Computed values

1. L12 Pt3Ge in Pm-3m, (111) surface: DFT-r2SCAN (remark: perhaps lowered by a distortion) surface energy 1.20 J/m2
2. Ti3WC4 in Cmmm, (021) surface: DFT-r2SCAN work function 3.80 eV
3. Mg2Cd3TeS4 in #119: DD-r2SCANH with spin-orbit coupling computed band gap 2.29 eV
4. silicon ditelluride in #88: r2SCAN+rVV10 volume 40.1 Å³/atom
5. V2In2C in P-3m1: DFT-r2SCAN net moment 0.00 μB/atom
6. CoMnO2 in R-3m: DFT-r2SCAN shear modulus 66 GPa, Young's modulus 177 GPa
7. BaCa3Os6Si6 in P4mm: DFT-r2SCAN net moment 0.00 μB/atom
8. Ag2Ti4O9 in #2: DFT-PBEsol energy of formation -2.48 eV/atom
9. W4Mo3Se24S14 in #143: HSE06+D3 energy of formation -0.35 eV/atom
10. MgZnSnO4(001) in #91: DFT-r2SCAN ionization energy 6.34 eV
11. CoCu2In3(001) in #65: DFT-r2SCAN work function 4.40 eV
12. barium tetragermanate-type BaSi4O9 in #150: DFT-HSE06 computed least direct gap 6.46 eV
13. LiMg2InTe4(110) in #82: r2SCAN+rVV10 (remark: may be polar) surface energy 0.51 J/m2
14. CoSi3P3 in #8: DFT-r2SCAN electronic permittivity by r2SCAN 16.29
15. Cr8Ni3Zn in #12: DFT-r2SCAN net moment 0.00 μB/atom
16. KNa3GeNb2TeO12 in #146, He_{i}: DFT-r2SCAN binding energy of one added He atom -1.24 eV, volume that one added He atom takes up 4.8 Å³, change of the cell's net moment with one He atom added 0.00 μB
17. Rb2Ba3Sr8Te12 in #166: vdW-DF-cx net moment 0.00 μB/atom
18. MgIn2SeS3 in #76: r2SCAN+rVV10 density 4.46 g/cm³, energy above competing phases 14 meV/atom, cohesive energy 3.73 eV/atom
19. KSc6Hf2N9 in #164: DFT-r2SCAN energy of formation -2.00 eV/atom
20. KTlAl2As4S10(1-10) in #1: DFT-r2SCAN surface energy 0.33 J/m2
21. Ca4Cu3Ga in #26: DFT-r2SCAN volume 24.4 Å³/atom
22. LaGeSe3 in #14: r2SCAN+rVV10 bulk modulus 47 GPa
23. CsZnP(0001) in #194: DFT-r2SCAN surface energy 0.38 J/m2
24. BaCaGeO4 in #62: PBEsol ΔSCF, scaled to measurement estimated energy of Ce³⁺'s lowest 4f-5d absorption 3.20 eV